{"compound": "LaAgOS", "space_group": "P3m1", "system": "+0.8% biaxial strain in the (0001) plane", "measured": "unstrained LaAgOS (P4/nmm): volume = 18.53 Å³/atom (diffraction)", "method": "PBE", "average volume per atom [Å³ per atom]": 23}
{"compound": "Co4HfZrSi4", "space_group": "C2/m, #12", "system": "+0.75% (100) biaxial strain", "method": "PET-OMAD-S (machine-learned potential)", "average volume per atom [Å³ per atom]": 13}
{"compound": "Hf2ZrS3Se3", "space_group": "P3m1", "method": "r2SCANh", "computed smallest direct gap [eV]": 1.891}
{"compound": "VWN2", "space_group": "P-6m2, #187", "method": "LDA", "near-Fermi-level density of states (DOS, window half-width ≈ 0.4 eV) [states/eV per atom]": 0.359}
{"compound": "PbGe7", "space_group": "Pmm2, #25", "method": "PBEsol", "near-Fermi-level density of states (DOS, window half-width ≈ 0.2 eV) [states/eV per atom]": 0.074}
{"compound": "WMo3S3Te5", "space_group": "Pm, #6", "system": "1 GPa", "method": "rev-vdW-DF2", "maximum first-shell bond length around tellurium [Å]": 2.741, "volumetric change [%]": -2.538}
{"compound": "Ge4Si3C", "space_group": "P3m1, #156", "method": "PBE", "near-Fermi-level density of states (DOS, window half-width ≈ 0.2 eV) [states/eV per atom]": 0.067}
{"compound": "HfSnSe4", "system": "sheet, +0.5% biaxial strain in its plane", "method": "PBEsol", "energy relative to the unstrained structure [meV/atom]": 0.423, "average in-plane stress (tensile positive) [N/m]": 0.388}
{"compound": "Al2NCl", "space_group": "P3m1, #156", "method": "optB88-vdW", "remark": "doubtful", "near-Fermi-level density of states (DOS, window half-width ≈ 0.4 eV) [states/eV per atom]": 0.105}
{"compound": "Cu12Sn3Sb", "space_group": "Pmm2", "method": "PET-OMat-S (machine-learned potential)", "formation energy per atom [eV atom⁻¹]": 0.0}
{"compound": "Ge2Ga2Te5", "space_group": "P-3m1, #164", "method": "HSEsol", "computed bandgap [eV]": 0.0}
{"compound": "ScTeCl", "system": "sheet, +2% biaxial strain in its plane", "method": "PBEsol", "average nearest-neighbour interatomic distance [Å]": 2.727, "distance between the outermost atomic planes [Å]": 3.079, "shortest Te nearest-neighbour distance [Å]": 2.808, "maximum first-shell bond length around tellurium [Å]": 2.808}